Within HSE06+D3, MoO5V [P4/n] (remark: D3 may have made this false) is found to have a formation enthalpy of -2.15 eV per atom.

HoIr [Pm-3m] was studied in BEEF-vdW, with its ensemble's spread, where its formation enthalpy equals -0.89 eV per atom. When it is measured, the formation enthalpy is -161 kJ/mol (298 K, high temperature calorimetry).

Within BEEF-vdW, Bi5CsTi3 [P6/mmm] is found to have a formation enthalpy of -0.29 eV per atom.

Within revTPSS, A15 AlNb3 [Pm-3n] is found to have a formation enthalpy of -0.18 eV per atom. Measurements on it find a formation enthalpy of -77 kJ/mol (powder, 298 K, Knudsen effusion vapour pressure).

CrB-type SiY [Cmcm] was studied in MS2, where its formation enthalpy equals -0.83 eV per atom. In experiments on SiY (Cmcm), the formation enthalpy is -135 kJ/mol, or -0.698 eV/atom (298 K).

LiGaSe2 [Pna21] was studied in GGA-PBE, where its formation enthalpy equals -0.91 eV per atom.

Within revPBE+D3, In2Li2S6Si [Cc] is found to have a formation enthalpy of -0.94 eV per atom.

Within optB88-vdW, α-Fe2O3 [R-3c] is found to have a formation enthalpy of -1.52 eV per atom. In experiments on it, the formation enthalpy is -824.2 kJ/mol, or -1.708 eV/atom (α, 298 K).